LaOBr in P4/nmm, tetragonal / HSE06 / calculated minimum direct energy gap: 5.43 eV; vs experimental value: optical gap = 5.35 eV (powder, diffuse reflectance edge)
antifluorite K$_{2}$O / B3LYP / ΔH$_{f}$: -1.16 eV atom⁻¹; vs experimental value: formation enthalpy = -86.4 kcal/mol (anti-fluorite, 298 K)
chalcopyrite CuGaS$_{2}$ in I$\bar{4}$2d, tetragonal / r²SCAN+rVV10 (remark: the highest polar mode's) / TO phonon frequency at Γ: 367 cm^-1
chalcopyrite CdGeAs$_{2}$ in I$\bar{4}$2d, tetragonal / r²SCAN+D4 / orientation-averaged shear modulus G: 31.3 GPa / polycrystalline Young's modulus E: 80.6 GPa / Poisson coefficient ν in the isotropic approximation: 0.288 / c$_{11}$: 94.6 GPa / c$_{12}$: 48.4 GPa / c$_{13}$: 50.7 GPa; vs experimental value: shear modulus = 29.5 GPa, Young's modulus = 76.2 GPa, Poisson's ratio = 0.32, C11 = 98 GPa (single crystal), C12 = 59.6 GPa (chalcopyrite, single crystal, 290 K, ultrasonic wave velocity), C13 = 59.6 GPa (single crystal)
GdAl$_{2}$ in Fd$\bar{3}$m, cubic / HSEsol / orientation-averaged shear modulus G: 69.5 GPa / polycrystalline Young's modulus E: 164 GPa / Poisson coefficient ν in the isotropic approximation: 0.178 / c$_{11}$: 185 GPa / c$_{12}$: 34.4 GPa / c$_{13}$: 34.4 GPa; vs experimental value: C11 = 161 GPa, C12 = 34.92 GPa (4 K, measured elastic constants)
K$_{2}$Sn$_{2}$S$_{5}$ in C2/c, monoclinic / vdW-DF3-opt2 / calculated band gap: 1.38 eV; vs experimental value: band gap = 2.36 eV (monoclinic)
AgAuTe$_{4}$ in P2/c, monoclinic / PBE+D3 / c$_{33}$: 101 GPa / c$_{44}$: 18.9 GPa / c$_{66}$: 39.5 GPa
MgO / r²SCAN / ΔH$_{f}$: -3.00 eV atom⁻¹; vs experimental value: formation enthalpy = -601.7 kJ/mol (298 K, Kubaschewski thermochemical tables)
chalcopyrite CdGeP$_{2}$ / RPBE / unit-cell parameter a: 5.867 Å / cell length c: 11.064 Å; vs experimental value: a = 5.741, c = 10.775 Å (chalcopyrite, 298 K)
minium (Pb$_{3}$O$_{4}$) / r²SCAN+rVV10 / atomisation energy per atom: 4.16 eV atom⁻¹; vs experimental value: cohesive energy = 3.3927 eV per atom (tetragonal, 0 K)
NaClO$_{3}$ in P2$_{1}$3, cubic / r²SCANh / ε$_{∞}$: 2.28; vs experimental value: electronic permittivity = 2.26 (square of refractive index, labelled sodium D line)
Magnéli phase V$_{4}$O$_{7}$ / PBE / unit-cell parameter a: 5.549 Å / unit cell dimension b: 6.811 Å / cell length c: 7.053 Å / α: 64.28 degrees / angle β between lattice vectors a and c: 70.50 degrees / unit cell angle ∠(a, b): 75.04 degrees; vs experimental value: a = 5.504 Å (four-circle X-ray diffraction, on the paper's own axes)
brucite Mg(OH)2 in P-3m1 / LDA / bulk modulus: 72 GPa; vs experimental value: bulk modulus = 39.6 GPa (brucite (CdI2-type, trigonal), 300 K, synchrotron powder X-ray diffraction under pressure)
Ni$_{2}$NbSn in Fm$\bar{3}$m, cubic / RPBE / cell volume per atom: 15.2 A^3/atom; vs experimental value: volume = 14.74 Å³/atom (diffraction)
chalcopyrite AgGaSe2 in I-42d / revPBE / orientation-averaged shear modulus G: 17.4 GPa / polycrystalline Young's modulus E: 46.2 GPa / Poisson coefficient ν in the isotropic approximation: 0.328 / c$_{11}$: 61.8 GPa / c$_{12}$: 37.0 GPa / c$_{13}$: 37.3 GPa; vs experimental value: C11 = 80.1 GPa (inelastic neutron scattering), C12 = 51.6 GPa (inelastic neutron scattering), C13 = 52.6 GPa (inelastic neutron scattering)
TeI4 in I41/amd, on the r2SCAN+rVV10 structure / G₀W₀@r²SCAN, plus r²SCAN's shift by spin-orbit coupling / calculated band gap: 2.33 eV